DFT results

Compound & Symmetry & System & observed & Theory & Remark & V/N [Å3/atom] \\
\hline
tetragonal CaLa$_2$GeN & P4/mmm & - & - & DFT-r2SCAN & - & 24.3 \\
rhombohedral ordered In$_{0.6}$Ga$_{0.2}$Al$_{0.2}$N & R3m & under biaxial strain of +1.5% in the (10$\bar{1}$0) plane & - & DFT-HSE06 & - & 13.8 \\
strontium dicarbide-II & C2/c & - & volume = 19.25 Å³/atom (diffraction) & DFT-r2SCAN & - & 19.3 \\
tetragonal Y$_3$IrZn$_2$ & P4/mmm & - & - & DFT-r2SCAN & - & 21.7 \\
tetragonal PdCu$_4$ & I4/m & +1.5% axial strain in the [001] direction & unstrained PdCu4 (P42/m): volume = 12.44 Å³/atom (diffraction) & vdW-DF-C09 & - & 12.1 \\
Ba2HFI2 & P-4m2, #115 & - & - & DFT-r2SCAN & - & 29.2 \\
tetragonal InBi (indium monobismuthide) & P4/nmm & - & volume = 29.88 Å³/atom (diffraction) & DFT-r2SCAN & doubtful: it relaxed to a cell whose proportions differ from the given one's by over 8% & 31.7 \\
tetragonal ZrAu$_4$Zn$_3$ & P4/mmm & - & - & PET-OMAD-S (machine-learned potential) & - & 16.5 \\